Compound  Symmetry  Case  Method  Remark  Result  experimental value
RuCuAl12  Amm2  Ga substituting for Al (next to 9 Al and 2 Ru), 1 in 48  GGA-PBEsol  -  density of states within about 0.4 eV of the Fermi level 0.418 states/eV per atom  -
Hf2Nb3WN6  P3m1  -  GGA-PBE  -  density of states within about 0.4 eV of the Fermi level 0.320 states/eV per atom  -
HfVTe4  P2/m  vanadium-site bismuth, 1 out of 4  vdW-DF-cx  -  density of states within about 0.4 eV of the Fermi level 0.543 states/eV per atom; spin polarisation near the Fermi level 51.78 %; net spin moment of the cell 3.359 μB; largest spin moment on one atom 1.546 μB  -
CaHfIrZn  F-43m  neutral Ir-on-Zn antisite, 32-atom cell  GGA-PBE  -  density of states within about 0.4 eV of the Fermi level 0.536 states/eV per atom  -
Ge2Si5C  Pmm2  neutral C vacancy, 32-atom cell  PBE+D3(BJ)  -  density of states within about 0.4 eV of the Fermi level 0.173 states/eV per atom  -
Ir4GeSi3  Pmc21  As substituting for Si (site 2 of 3), 8.33% As  GGA-PBEsol  -  density of states within about 0.4 eV of the Fermi level 0.391 states/eV per atom  -
ordered In0.5Ga0.5Bi  R3m  -  GGA-PBEsol  -  density of states within about 0.4 eV of the Fermi level 0.141 states/eV per atom  -
SnC  Pnnm  -  GGA-PBE  -  density of states within about 0.4 eV of the Fermi level 0.113 states/eV per atom  -
Re  P6_3/mmc  neutral rhenium self-interstitial, calculated in a cell of 36 atoms  GGA-PBE  -  density of states within about 0.4 eV of the Fermi level 0.741 states/eV per atom  -
NbMo2S3Se3  P3m1  neutral molybdenum on the niobium site, calculated in a cell of 36 atoms  SCAN  doubtful  density of states within about 0.4 eV of the Fermi level 0.196 states/eV per atom  -
ordered Ta0.5Nb0.5N  P-6m2  neutral tantalum on the niobium site, calculated in a cell of 36 atoms  GGA-PBE  -  density of states within about 0.4 eV of the Fermi level 0.083 states/eV per atom  -
Hf5ZrN6  P2/m  -  GGA-PBEsol  -  density of states within about 0.4 eV of the Fermi level 0.295 states/eV per atom  -
C15 SrPd2  -  strontium-site barium, x_Ba = 12.5%  rev-vdW-DF2  -  density of states within about 0.4 eV of the Fermi level 0.425 states/eV per atom  -
CaMgHf2P4  P4/mmm  neutral calcium on the magnesium site, calculated in a cell of 64 atoms  r2SCAN+D3(BJ)  doubtful  density of states within about 0.4 eV of the Fermi level 0.231 states/eV per atom  -
ZrPtSe3Te  P3m1  tellurium-site antimony, 1 out of 4  r2SCAN+D3(BJ)  -  density of states within about 0.4 eV of the Fermi level 0.330 states/eV per atom  -
CoNiCu4  R-3m  -  GGA-PBEsol  -  density of states within about 0.4 eV of the Fermi level 1.040 states/eV per atom; spin polarisation near the Fermi level -46.16 %; largest spin moment on one atom 1.418 μB  -
Ti2NBr  P-6m2  under -1% of biaxial strain in the (0001) plane (on the ordered crystal's own axes)  GGA-PBEsol  -  density of states within about 0.4 eV of the Fermi level 0.594 states/eV per atom  -
C14 TiFe2  -  -  GGA-PBE  doubtful  density of states within about 0.4 eV of the Fermi level 1.136 states/eV per atom; spin polarisation near the Fermi level -8.34 %; largest spin moment on one atom 1.671 μB  ordered moment 1.4 μB (for Fe, the largest, on the 6h site, at 4 K)
Ru2HgSi  P4/mmm  neutral Ru vacancy, 32-atom cell  GGA-PBEsol  -  density of states within about 0.4 eV of the Fermi level 0.841 states/eV per atom  -
Ti3Ta2NbC6  P2/m  -  LDA (VWN)  -  density of states within about 0.4 eV of the Fermi level 0.299 states/eV per atom  -
WGeSi  Amm2  germanium-site gallium (next to 5 Ge and 5 W), 1 out of 8  PW91  -  density of states within about 0.4 eV of the Fermi level 0.217 states/eV per atom  -
B2 FeRh  Pm-3m  -  GGA-PBE  doubtful  density of states within about 0.4 eV of the Fermi level 0.876 states/eV per atom; spin polarisation near the Fermi level -70.13 %  -
Ir3Co7  P3m1  -  optB88-vdW  -  density of states within about 0.4 eV of the Fermi level 1.165 states/eV per atom; spin polarisation near the Fermi level -18.40 %; largest spin moment on one atom 1.594 μB  -
CrMo3C2N2  P-3m1  nitrogen-site oxygen, 1 out of 8  LAK  doubtful  density of states within about 0.4 eV of the Fermi level 0.325 states/eV per atom  -
Ta2NbIr  Fm-3m  -  SCAN  -  density of states within about 0.4 eV of the Fermi level 0.448 states/eV per atom  -
LiPt7  Fm-3m  -  LDA  -  density of states within about 0.4 eV of the Fermi level 1.028 states/eV per atom  -
W2MoGe2Si4  Cm  Ga substituting for Si (next to 2 Ge, 3 Mo, 3 Si and 2 W), 1 in 12  GGA-PBEsol  -  density of states within about 0.4 eV of the Fermi level 0.201 states/eV per atom  -
ThSiS  I4/mmm  -  r2SCAN+SOC  doubtful  density of states within about 0.4 eV of the Fermi level 0.171 states/eV per atom  -
NbO2  -  2D sheet, +1% in-plane biaxial strain  GGA-PBEsol  doubtful  density of states within about 0.4 eV of the Fermi level 0.572 states/eV per atom  -
Ca2Pd3AuSi4  C222  -  GGA-PBEsol  -  density of states within about 0.4 eV of the Fermi level 0.464 states/eV per atom; energy of mixing from CaPd2Si2 and CaAu2Si2 in the I4/mmm structure 0.084 meV/atom  -
La2Ni2Pd2Zn3Ge3  P-3m1  -  GGA-PBEsol  -  density of states within about 0.4 eV of the Fermi level 0.492 states/eV per atom; energy of mixing from La2Pd4Zn3Ge3 and La2Ni4Zn3Ge3 in the P6/mmm structure 20.93 meV/atom  -
LaEuV2O8  I-4m2  -  GGA-PBEsol  -  density of states within about 0.4 eV of the Fermi level 0.701 states/eV per atom; spin polarisation near the Fermi level 95.14 %; largest spin moment on one atom 5.987 μB  -